Simulation summary

With PET-OMat-S (machine-learned potential), we obtain for Hf₅ZrC₄N₂ [C2/m] a formation energy of -1.32 eV per atom. Calculations on MnPt₃Ni₄ [P4/mmm] (+1% biaxial strain in the (001) plane) with LDA (remark: not the ground state; doubtful) yield a volume of 12.1 Å³ per atom. Calculations on HfTi₂C₄ [Immm] with MACE-MPA-0 (machine-learned potential) yield a bulk modulus of 286 GPa. Calculations on SbCuTe2 [P21/m] with PBEsol yield a volume of 28.7 Å³ per atom. With HSE06, we obtain for KLiMnO₂ [C2/m] (no spin) a calculated band gap of 0.84 eV. With r2SCAN, we obtain for CrFe₅Al₂ [I4/mmm] (+1.2% uniaxial strain along [001]) (remark: doubtful: it relaxed to a cell whose proportions differ from the given one's by over 8%) a magnetic moment of 1.52 μB per atom. Calculations on ScPd2Cd [Fm-3m] with AM05 yield a reflectance at 589 nm of 38.82 %, a refractive index at 589 nm of 2.286, an extinction coefficient at 589 nm of 2.037, a refractive index at 193 nm of 1.033 and an extinction coefficient at 193 nm of 1.730. With HSE06, we obtain for Y4Pt4Ga [C2/m] a volume of 21.7 Å³ per atom. With PBEsol, we obtain for AgCu [P4/mmm] (+2% uniaxial strain along [100], other dimensions held) (remark: doubtful) a mean Fermi velocity of 11.63 10⁵ m/s and a uniaxial stress, positive in tension of 3.928 GPa. With SevenNet-l3i5 (machine-learned potential), we obtain for Zr4Pd5In [P4/mmm] a formation energy of -0.59 eV per atom. Calculations on Ge₆Si₅C₃ [Cm] (at 2 GPa) with GFN1-xTB (tight binding) yield a density of states within about 0.4 eV of the Fermi level of 0.088 states/eV per atom. Calculations on ErZnSn [P6₃/mmc] with PBEsol+U yield a calculated band gap of 0.00 eV. Calculations on Mg₂TiGeO₆ [C2/m] with r2SCAN yield a volume of 9.4 Å³ per atom. Calculations on La2FeO4 [I4/mmm] with PBEsol+DMFT yield a largest lasting moment of a d shell in the paramagnet of 3.596 μB and a largest instantaneous moment of a d shell of 3.664 μB. With PBEsol, we obtain for manganese aluminum (MnAl) [P4/mmm] (spins 120° spiral) a magnetic moment of 0.00 μB per atom. Calculations on Rh4NiAl5 [P4/mmm] (on the lattice of Co4NiAl5) with PBEsol yield a calculated band gap of 0.00 eV. With LDA, we obtain for B1 scandium(III) nitride (+1% biaxial strain in the (001) plane) a density of states within about 0.2 eV of the Fermi level of 0.033 states/eV per atom, an energy relative to the unstrained cell of 3.150 meV/atom and a mean in-plane stress, positive in tension of 4.893 GPa. Calculations on AgCuAl₂S₄ [I4̄2m] (+0.5% biaxial strain in the (001) plane) with r2SCAN yield a volume of 19.7 Å³ per atom. Calculations on Rb2Ag2HfS4 [C222] with PBEsol yield a bulk modulus of 27 GPa. Calculations on TaTiNbMo₃ [P2/m] with r2SCAN yield a formation energy of -0.08 eV per atom. With HSE06, we obtain for Sc₂In₂P₃F₃ [C2] (-3% uniaxial strain along [010]) a calculated smallest direct gap of 1.319 eV, an energy relative to the unstrained cell of 2.362 meV/atom and a uniaxial stress, positive in tension of -1.135 GPa. Calculations on CsK₅P₂ [P3m1] with PBEsol yield an elastic constant C33 of 30.92 GPa, an elastic constant C44 of 5.18 GPa, a Poisson's ratio (Hill average) of 0.328, a longitudinal speed of sound in a polycrystal of 3.168 km/s, a transverse speed of sound in a polycrystal of 1.602 km/s and an elastic Debye temperature of 162.6 K. With MS0, we obtain for MgPdGa [I4mm] a density of states within about 0.2 eV of the Fermi level of 0.277 states/eV per atom and a mean Fermi velocity of 8.734 10⁵ m/s. Calculations on Co₂PdPtNi₅ [P1̄] (P-1 order with 0% unlike pairs) with EAM (force field) yield a volume of 11.7 Å³ per atom. In the lab, C5H4N2O3S2 (P-1) shows a = 5.833, b = 7.459, c = 9.197 Å (293 K, X-ray diffraction, on the paper's own axes). Calculations on C₅H₄N₂O₃S₂ [P1̄] (at 1 GPa) with HSE06+D3 yield a lattice constant a of 5.730 Å, a lattice constant b of 7.288 Å, a lattice constant c of 8.852 Å, a density of 2.016 g/cm³, a mean distance to the nearest neighbour of 1.230 Å and a shortest distance from N to its first shell of neighbours of 1.011 Å. With OFR2, we obtain for AlB₂N₂As [P3m1] a density of states within about 0.2 eV of the Fermi level of 0.023 states/eV per atom. Calculations on Zn2Hg2SeTe3 [P3m1] with Stillinger-Weber (force field) yield an elastic constant C44 of 15.63 GPa, a Poisson's ratio (Hill average) of 0.337, a longitudinal speed of sound in a polycrystal of 3.232 km/s, a transverse speed of sound in a polycrystal of 1.603 km/s and an elastic Debye temperature of 173.2 K. With r2SCAN+rVV10, we obtain for Ru5Ge2Si3 [P2/m] a density of states within about 0.2 eV of the Fermi level of 0.156 states/eV per atom. With PBEsol, we obtain for Ta₃NbO₁₀ [Cm] (+1.6% biaxial strain in the (001) plane) (remark: doubtful) a hole mass (harmonic mean over directions) of 2.242 m_e. With HSE06+BSE, we obtain for BaZn₂As₂ [P3̄m1] (-1% biaxial strain in the (0001) plane) a median energy of the optical transitions of 3.119 eV. Calculations on Sc₃CoIn₂ [P4/mmm] (at 15 GPa) with WC (remark: doubtful) yield a largest spin moment on one atom of 0.512 μB. Calculations on Sb₇O₅F₁₁ [C2] with SevenNet-l3i5 (machine-learned potential) yield a volume of 16.2 Å³ per atom.